GGA-PBEsol run on SiO2 in P6222, -1% biaxial strain in the (0001) plane finished: total energy per atom referenced to zero strain = 1.360 meV/atom, average in-plane stress (tensile positive) = -1.399 GPa
GGA-PBEsol run on strontium lead zirconium oxide SrPbZr2O6 in Pmm2, no. 25, +0.5% uniaxial strain along [010] finished: cell volume per atom = 14.4 Å3/atom
HSE run on hafnium sulfide HfS2, isolated sheet, +0.75% uniaxial strain in its plane, at right angles to a shortest lattice vector finished: calculated Eg (direct) = 2.924 eV
GW (G0W0 from PBE) run on InAl2BN4 in P3m1, no. 156 finished: calculated energy gap = 1.98 eV
GGA-PBE run on lutetium yttrium nitride LuY2N3 in Immm, no. 71, on the lattice of LuSc2N3 finished: calculated energy gap = 0.00 eV
GGA-PBE run on alpha-BiB3O6 in C2, no. 5, +2.25% biaxial strain in the (100) plane, other dimensions held finished: total energy per atom referenced to zero strain = 5.071 meV/atom, average in-plane stress (tensile positive) = 2.788 GPa
SevenNet-0 (machine-learned potential) run on Sr2NbRuO6 in P4/mbm finished: E_f = -2.37 eV per atom
GGA-PBE run on hafnium oxide Hf8O13 in R-3, no. 148, -0.8% biaxial strain in the (10-10) plane finished: cell volume per atom = 14.0 Å3/atom
r²SCAN run on ordered CdSe0.2Te0.8 in R3m, no. 160 finished: hole conductivity effective mass (directional harmonic mean) = 0.215 m0
HSE run on ordered GeS0.5Se0.5, isolated sheet, +1% biaxial strain in its plane finished: CBM depth below vacuum = 3.12 eV
GGA-PBEsol run on PdCoNi6 intermetallic in P4/mmm, no. 123 finished: magnetization M = 0.74 μB/atom
GGA-PBE run on orthorhombic La2Ti2O7 in Cmc21, no. 36 finished: cell volume per atom = 13.0 Å3/atom [measured: La2Ti2O7 (P21): volume = 12.65 Å³/atom (diffraction)]
r²SCAN run on rhombohedral Sb in R-3m, at 1.5 GPa finished: cell volume per atom = 30.2 Å3/atom [measured: Sb (R-3m) at ambient pressure: volume = 30.14 Å³/atom (diffraction)]
GGA-PBE run on LiCuO in Cmme finished: CBM effective mass = 0.53 m0
GGA-PBEsol run on yttrium aluminum oxide YAl3O6 in R-3, no. 148 (remark: doubtful) finished: hole conductivity effective mass (directional harmonic mean) = 1.219 m0
optB88-vdW run on tantalum niobium nitride TaNb2N3 in Amm2, no. 38 finished: DOS within ~0.2 eV of EF = 0.086 states/eV per atom
r²SCAN run on Li6SiWS8 in P-42m, no. 111 (remark: doubtful: so small a gap may close between the k-points) finished: calculated energy gap = 0.02 eV
GGA-PBEsol run on Mo3Ru3P2 in Pm, at 6 GPa finished: DOS within ~0.2 eV of EF = 0.743 states/eV per atom
SevenNet-0 (machine-learned potential) run on MoCo9 intermetallic in P-6m2, no. 187, -1.6% biaxial strain in the (0001) plane finished: cell volume per atom = 11.3 Å3/atom
GGA-PBEsol run on zinc-blende GaSb finished: hardness (Vickers, empirical estimate) = 4.605 GPa, longitudinal wave velocity of the polycrystalline aggregate = 4.050 km s⁻¹, polycrystalline shear wave velocity = 2.341 km s⁻¹, θD from the mean sound velocity = 253.1 K [measured: microindentation hardness = 4.48 GPa, longitudinal speed of sound = 4.3 km/s, transverse speed of sound = 2.52 km/s, Debye temperature = 265 K]
revPBE run on ordered ZrGe0.5Sn0.5 in P3m1, no. 156 finished: cell volume per atom = 24.9 Å3/atom
HSEsol run on TiSi2O6 in C2, no. 5, -1.5% biaxial strain in the (001) plane finished: calculated Eg (direct) = 6.034 eV
GGA-PBEsol run on In3AsSb2 in Imm2, no. 44, +1.5% uniaxial strain along [100] finished: total energy per atom referenced to zero strain = 1.145 meV/atom, uniaxial normal stress (compression negative) = 0.777 GPa
GGA-PBE run on TiWCr2C2 in P4mm (remark: doubtful: it includes the strain energy of another functional's geometry) finished: E_f = -0.32 eV per atom